Formula	Symmetry	Case	experiment	Method	Result
BaCuBSe<sub>3</sub>	#12	at 6 GPa	-	r2SCAN+D3(BJ)-ATM	average volume per atom 21 Å3/atom
LuAl<sub>2</sub>N<sub>3</sub>	#44	-	-	LDA	formation energy -1.6 eV/atom
SrMgAgSn<sub>2</sub>	#119	uniaxial strain ε = +3% along [001]	-	r²SCAN	lattice parameter a 4.608 Å; c 12.68 Å; mass per unit volume 5.642 g/cc; average nearest-neighbor distance 3.016 Å; distance from strontium to the closest atom in its first coordination shell 3.562 Å; maximum distance from Sr to its first-shell neighbors 3.918 Å
Sn<sub>2</sub>Ge<sub>3</sub>Si<sub>3</sub>	#38	-	-	SevenNet-0 (machine-learned potential)	bulk modulus B 59 GPa
Au<sub>2</sub>N<sub>2</sub>C<sub>2</sub>SO	#6	+2% equibiaxial strain in (001)	-	r2SCAN+D3(BJ)	average volume per atom 18 Å3/atom
Zr<sub>3</sub>CdC	#221	-	-	LDA	formation energy -0.5 eV/atom
IrO<sub>2</sub>	#136	uniaxial strain ε = -2% along [110]	unstrained IrO2 (P42/mnm): volume = 10.68 Å³/atom (diffraction)	SevenNet-0 (machine-learned potential)	average volume per atom 11 Å3/atom
HfSi<sub>3</sub>CGe<sub>3</sub>	#25	-	-	LDA	formation energy 0.1 eV/atom
Rb<sub>2</sub>NbCl<sub>3</sub>F	#71	-	-	HSE06	calculated bandgap 0.0 eV
TiSb<sub>2</sub>	#139	-	-	PBEsol	phonon-limited basal-plane resistivity at room temperature 27.05 uOhm cm; c-axis ρ<sub>e</sub>-ph at room temperature 32.11 uOhm cm; electron-phonon coupling constant λ 0.674; electron mean free path at room temperature 4.399 nm
Ba<sub>2</sub>Ga<sub>3</sub>Si<sub>3</sub>In<sub>2</sub>	#5	-	-	PBEsol	mass per unit volume 5.706 g/cc; average nearest-neighbor distance 2.785 Å; lattice parameter a 6.709 Å; unit-cell parameter b 10.32 Å; c 6.703 Å; conventional unit-cell parameter β 90.11 degrees
TaSi	P213	-	-	PET-MAD-S 1.6 (machine-learned potential)	formation energy -0.5 eV/atom